DFT results

When Ni₄Al₃Ge in Im3̄m, cubic is calculated with DFT (PBEsol), the mean atomic volume is 11.8 Å³/atom.

We ran MACE-MPA-0+D3(BJ) (machine-learned potential) on ScGaO₃ in Pcca, orthorhombic and found that its mean atomic volume is 11.7 Å³/atom.

We ran DFT (PBEsol) on MgPt₂In in P4/mmm, tetragonal and found that its mean atomic volume is 16.3 Å³/atom.

In experiments on PbSe (Fm-3m), the volume is 28.45 Å³/atom (120 K, diffraction). When PbSe in F-43m is calculated with PET-OMAD-S (machine-learned potential), the mean atomic volume is 38.7 Å³/atom.

When NbW₂Mo in F4̄3m, cubic is calculated with BLYP, the mean atomic volume is 17.1 Å³/atom.

When CaMgZnAl in F4̄3m, cubic (under 1.5 GPa pressure) is calculated with DFT-LDA, the mean atomic volume is 19.2 Å³/atom.

When InGa₂AlSb₃As in Amm2, orthorhombic is calculated with DFT (PBEsol), the mean atomic volume is 28.6 Å³/atom.

When Sn₃PbSi₂ in Imm2, orthorhombic is calculated with PET-OMAD-S (machine-learned potential), the mean atomic volume is 30.3 Å³/atom.

When ordered GaAs₀.₈Sb₀.₂ in R3m, rhombohedral (under 3 GPa pressure) is calculated with r2SCAN meta-GGA, the mean atomic volume is 23.0 Å³/atom.

When ordered Mg₀.₂₅Zn₀.₇₅Te in P4̄3m, cubic is calculated with r2SCAN meta-GGA, the mean atomic volume is 29.9 Å³/atom.

We ran DFT-LDA on Sc₂S₃ (scandium(III) sulfide) in C2/m, monoclinic (under uniaxial strain of -1.5% in the [010] direction) and found that its mean atomic volume is 19.7 Å³/atom.

Experiment gives Lu2Si2O7 (C2/m) at ambient pressure a volume of 12.51 Å³/atom (293 K, diffraction). When Lu₂Si₂O₇ (lutetium pyrosilicate) in C2/m, monoclinic (under 12 GPa pressure) is calculated with r2SCAN-L, the mean atomic volume is 11.7 Å³/atom.

We ran PET-MAD-S 1.6 (machine-learned potential) on anti-Ruddlesden–Popper Ca₄Bi₂O and found that its mean atomic volume is 26.3 Å³/atom.

We ran DFT-LDA on Cs₂CaCl₄ in I4/mmm, tetragonal and found that its mean atomic volume is 32.7 Å³/atom.

When Ta2ZrSi2C5 in P3m1 is calculated with r2SCAN+SOC, the mean atomic volume is 13.0 Å³/atom.

Experiment gives Au (Fm-3m) a volume of 16.96 Å³/atom (diffraction). We ran rMS-RPBEl on Au in Im-3m and found that its mean atomic volume is 17.2 Å³/atom.

When Ag₃AsSe₄ in P4̄3m, cubic is calculated with DFT (PBEsol), the mean atomic volume is 25.3 Å³/atom.

We ran BEEF-vdW on Ti₃Al₅ in P4/mmm, tetragonal and found that its mean atomic volume is 16.2 Å³/atom.

We ran r2SCAN meta-GGA on Al₃Ga₂Sb₂As₃ in Cm, monoclinic ((001) biaxial strain, ε = +0.5%) and found that its mean atomic volume is 25.3 Å³/atom.

As measured, NiS2 (Pa-3) has a volume of 15.24 Å³/atom (135 K, diffraction). We ran r2SCAN+D3(BJ) on NiS₂ (nickel disulfide) in P3̄m1, trigonal and found that its mean atomic volume is 15.5 Å³/atom.

Experiment gives unstrained TiO (Fm-3m) a volume of 9.89 Å³/atom (diffraction). We ran HSE06 hybrid DFT on ε-titanium monoxide ((0001) biaxial strain, ε = +1.5%) and found that its mean atomic volume is 10.3 Å³/atom.

When TiW in Cmmm, orthorhombic is calculated with MACE-MPA-0 (machine-learned potential), the mean atomic volume is 16.1 Å³/atom.

When Mg₃Cd₃Se₂Te₄ in P3m1, trigonal ((0001) biaxial strain, ε = -1%) is calculated with MACE-MPA-0 (machine-learned potential), the mean atomic volume is 32.8 Å³/atom.

We ran DFT (PBEsol) on ordered Ga₀.₄Al₀.₆N in Imm2, orthorhombic (under 5 GPa pressure) and found that its mean atomic volume is 10.6 Å³/atom.

In experiments on unstrained ZnSnF6 (R-3), the volume is 13.55 Å³/atom (diffraction). We ran PET-OMat-S (machine-learned potential) on ZnSnF₆ (zinc hexafluorostannate) in R3̄, rhombohedral ((0001) biaxial strain, ε = -1.5%) and found that its mean atomic volume is 14.3 Å³/atom.

When NaLuTe₂ in R3̄m, rhombohedral is calculated with PET-OMAD-S+D3(BJ) (machine-learned potential), the mean atomic volume is 28.0 Å³/atom.

We ran HSE06 hybrid DFT on TiCuRhGa in F-43m and found that its mean atomic volume is 13.8 Å³/atom.

When LuH2 (Fm-3m) is measured, the volume is 10.62 Å³/atom (diffraction). We ran LAK on fluorite-type lutetium dihydride and found that its mean atomic volume is 10.6 Å³/atom.

When MgZr₄InC₂ in P6̄m2, hexagonal is calculated with OFR2, the mean atomic volume is 18.4 Å³/atom.

When SnHf2SiO8 in Immm is calculated with r2SCAN meta-GGA, the mean atomic volume is 11.2 Å³/atom.

We ran DFT (PBEsol) on ZnPbP2 in I-42d (+3% biaxial strain in the (001) plane) and found that its mean atomic volume is 24.1 Å³/atom.

When Ga₄BiSb₃ in P4̄3m, cubic is calculated with DFT (PBEsol), the mean atomic volume is 29.3 Å³/atom.